Simulation summary

Calculations on TiHf₃PoTe (P4mm, #99) with r²SCAN+D4 yield a V/N of 24.8 Å³/atom.
Calculations on V₂InLi₃O₈ (R3, #146) with DFT-r2SCAN yield a V/N of 13.3 Å³/atom.
With r²SCAN0, we obtain for Bi₂Ca₃Rb₂O₉ (R32, #155) a V/N of 15.8 Å³/atom.
Calculations on HfLa₂N₃ (P4/nmm, #129) with DFT-r2SCAN yield a V/N of 17.3 Å³/atom.
With DFT-r2SCAN, we obtain for V₈Bi₇BaO₃₂ (P1, #1) a V/N of 13.6 Å³/atom.
With r²SCAN+rVV10, we obtain for Sn₃HfO₈ (P2, #3) a V/N of 11.9 Å³/atom.
Calculations on Hf₄SiN₃ (P6₃/mmc, #194) with DFT-r2SCAN yield a V/N of 13.2 Å³/atom.
With DFT-r2SCAN, we obtain for titanium cobalt antimonide (Pnma, #62) a V/N of 16.3 Å³/atom.
Calculations on BiSn₂Rh₃ (P6/mmm, #191) with DFT-r2SCAN yield a V/N of 19.9 Å³/atom.
With r²SCAN+rVV10, we obtain for Cs7Zn12GaSe16 (P1) a V/N of 27.8 Å³/atom.
Calculations on Bi₂Se₂S (R3̄m, #166) with rev-vdW-DF2 yield a V/N of 28.1 Å³/atom.
With r²SCAN+rVV10, we obtain for TiPbO₄ (P2₁/c, #14) a V/N of 12.0 Å³/atom.
With DFT-PBEsol, we obtain for WTa₇Si₁₆ (P3₁21, #152) a V/N of 14.2 Å³/atom.
With DFT-r2SCAN, we obtain for Zr₆In₃N₄ (P6̄m2, #187) a V/N of 16.4 Å³/atom.
With DFT-HSE06, we obtain for Ti₈Ge₁₆O₄₇Se (P1, #1) a V/N of 13.1 Å³/atom.
With r²SCAN+U+rVV10, we obtain for HfNiLa₂O₆ (P2₁/c, #14) a V/N of 12.9 Å³/atom.
With r²SCAN+U+rVV10, we obtain for CuPd(HCO₃)(NO₃)₃ (P1̄, #2) a V/N of 11.5 Å³/atom.
With HSEsol, we obtain for MoW₈Lu₁₅O₄₈ (P1, #1) a V/N of 11.7 Å³/atom.
In the lab, Sr5Sn2As6 (Pbam) shows a volume of 28.80 Å³/atom (150 K, diffraction). Calculations on Sr5Sn2As6 (Pbam) with r²SCAN+rVV10 yield a V/N of 28.8 Å³/atom.
With DFT-r2SCAN, we obtain for Mn₂AgSi₂Te₆ (P3̄1c, #163) a V/N of 27.5 Å³/atom.
Experiment gives WS2 (P63/mmc) a volume of 17.68 Å³/atom (diffraction). With DFT-r2SCAN, we obtain for hexagonal tungsten disulphide a V/N of 19.1 Å³/atom.
With DFT-r2SCAN, we obtain for Zn₃Tc₁₁W₉Si₃₇ (P4mm, #99) a V/N of 13.1 Å³/atom.
Calculations on MgNiInTaO6 (R3) with DFT-r2SCAN yield a V/N of 11.1 Å³/atom.
With DFT-r2SCAN, we obtain for SnCu₂Sb₂ (P6₃/mmc, #194) a V/N of 21.0 Å³/atom.